## Bi₂Np (#64)
PBEsol+SOC results
computed band gap: 0.0 eV

## BeBr₆GeKNa (#146)
DFT-r2SCAN results
cell volume per atom: 33 A^3/atom

## CGe₄La₄NSc₄ (#65), +2.4% [100] uniaxial strain
DFT-r2SCAN results
first-shell Sc bond distance (max.): 2.260 Å
mean transverse normal strain: -0.382 %

## tetragonal CuO₂Sr, under biaxial strain of -1.2% in the (100) plane
DFT (LDA) results
computed band gap: 0.0 eV
lab value: CuO2Sr (Cmcm): optical gap 1.42 eV (roughly, for light polarised along the Cu–O chains, at 300 K, by optical absorption and photoreflectance, on a single crystal)

## HgSe₂SnTe₂Zn₂ (#1)
MACE-MPA-0 (machine-learned potential) results
wavenumber of the lowest-lying optical phonon at the Brillouin zone centre (negative if imaginary): 24.79 cm^-1

## Ca4ZnO5 (I4)
DFT-r2SCAN results
electron band mass: 0.43 m₀

## AsCa₂Ni₃ (#166), shear strain of +2.4% between the [0001] and [112̄0] directions
PBEsol+DMFT results
largest long-lived d-shell local moment in the paramagnetic state: 0.074 μB
largest instantaneous d-shell magnetic moment: 0.940 μB
mass enhancement m*/m: 1.261

## Sc₆SeTe (#38), under biaxial strain of +3% in the (001) plane
DFT-PBEsol results
remark: doubtful: the average over energy may be far from the value at the Fermi level itself, and can even change the other way
density of states N(E) averaged over approximately EF ± 0.2 eV: 1.232 states/eV per atom

## GeIr₃ (#225)
SevenNet-l3i5 (machine-learned potential) results
cell volume per atom: 15 A^3/atom

## WNi2 (I4/mmm), on the lattice of NbNi2
r²SCAN+rVV10 results
computed band gap: 0.0 eV

## InRh₂Ta₂ (#139)
DFT-PBEsol results
enthalpy of formation: -0.4 eV/atom

## vanadium monoselenide (#194), under biaxial strain of -2% in the (0001) plane
r²SCAN+SOC results
remark: not the ground state; doubtful: the average over energy may be far from the value at the Fermi level itself, and can even change the other way
density of states N(E) averaged over approximately EF ± 0.2 eV: 0.088 states/eV per atom